Computed values

Formula & Symmetry & System & observed & Method & Volume [Å3/atom] \\
\hline
C$_{6}$H$_{3}$O$_{4}$N$_{2}$Cl & #14 & - & volume 12.34 Å³/atom (150 K, diffraction) & r²SCAN+rVV10 & 11.8 \\
Y2CSe & R-3m & - & - & r2SCAN & 20.2 \\
CuAg$_{2}$PS$_{4}$ & #82 & - & - & r2SCAN & 19.9 \\
IrRuO$_{4}$ & #65 & - & - & r2SCAN & 10.5 \\
SnTi$_{2}$O$_{6}$ & #162 & ISPIN = 1 & - & r2SCAN & 10.8 \\
alpha-Al$_{2}$ZnS$_{4}$ & - & - & volume 17.88 Å³/atom (diffraction) & r2SCAN & 17.9 \\
OsFe$_{3}$Ta$_{4}$ & #47 & ISPIN = 1 & - & r2SCAN & 14.5 \\
ZrPbO$_{4}$ & #88 & - & - & r2SCAN & 12.2 \\
FeO$_{2}$H$_{2}$ & #164 & - & FeO2H2 (Cmcm): volume 7.45 Å³/atom (diffraction) & HSE06+D3 & 8.1 \\
Cd$_{2}$CaAs$_{2}$ & #164 & - & volume 23.99 Å³/atom (diffraction) & r²SCAN+rVV10 & 23.8 \\
Ca$_{6}$N$_{3}$I$_{2}$F & #164 & - & - & r2SCAN & 20.1 \\
MoV$_{3}$O$_{6}$ & #155 & - & - & r2SCAN & 10.2 \\